DFT results

PBEsol run on CoAuSn8 (C222) finished: formation enthalpy = -0.13 eV/atom
PBEsol run on SnTiPb₂O₆ (P4/mmm) (remark: doubtful) finished: electron band mass = 0.70 m₀
PBEsol run on TiCo₆SiGe₅ (P6mm) finished: mean atomic volume = 12.4 Å³ per atom
r2SCAN run on CdS (P6₃/mmc) finished: relative energy vs. the P63mc polymorph = 131.1 meV per atom
PBE+D3(BJ)-ATM run on dhcp Al, initial structure: P63/mmc finished: bulk modulus K = 85 GPa; vs observed: Al (Fm-3m): bulk modulus 75.5 GPa (293 K)
PET-MAD-S 1.6+D3(BJ) (machine-learned potential) run on HfCl₄ (P2/c), [010]–[001] shear strain: +6.75% finished: ΔE vs. the undeformed cell = 4.617 meV per atom, shear stress = 0.819 GPa
HSE06@PBE run on SnZnO₃ (R32), (0001)-plane biaxial strain: +1% finished: computed minimum vertical band gap = 3.012 eV; vs observed: unstrained SnZnO3 (R-3): band gap 3.7 eV (powder, optical absorption)
r2SCAN run on beta-MoSi₂, +3% biaxial strain parallel to (0001), zero out-of-plane strain finished: minimum optical phonon frequency ω_min at the Γ point (imaginary modes negative) = 193.3 cm-1